Simulation summary

r2SCAN gives ordered NaAlTe₀.₅S₁.₅ in Fmm2 an average volume per atom of 23.2 Å3/atom.

r2SCAN predicts that Sn5S6 in C2/m has an average volume per atom of 26.8 Å3/atom.

r2SCAN gives Li6RhIn in R3m (no spin) an average volume per atom of 16.0 Å3/atom.

r2SCAN predicts that ThB₄ in P4/mbm has an average volume per atom of 10.9 Å3/atom. Experimentally, it has a volume of 10.83 Å³/atom (diffraction).

r²SCAN+rVV10 predicts that Bi2Te3-type In₂Te₃ in R3̄m has an average volume per atom of 30.9 Å3/atom. When In2Te3 (F-43m) is measured, the volume is 35.18 Å³/atom (diffraction).

r2SCAN predicts that Sc₂YO₄ in Cmcm has an average volume per atom of 11.8 Å3/atom.

r2SCAN predicts that Tb₅GeSi₂ in I4/mcm (spin polarisation off) has an average volume per atom of 24.4 Å3/atom.

r2SCAN gives Fe₂MnGe₃ in Cmmm an average volume per atom of 14.7 Å3/atom.

r2SCAN gives Ruddlesden–Popper V₃Sr₄O₁₀ an average volume per atom of 12.1 Å3/atom.

r²SCAN+U gives NbFeBa₄O₈ in Cmmm an average volume per atom of 15.8 Å3/atom.

r2SCAN predicts that Ba3SnRuO7 in Cmcm has an average volume per atom of 15.0 Å3/atom.

HSE06 predicts that Sb4Te2S in R-3m has an average volume per atom of 31.4 Å3/atom.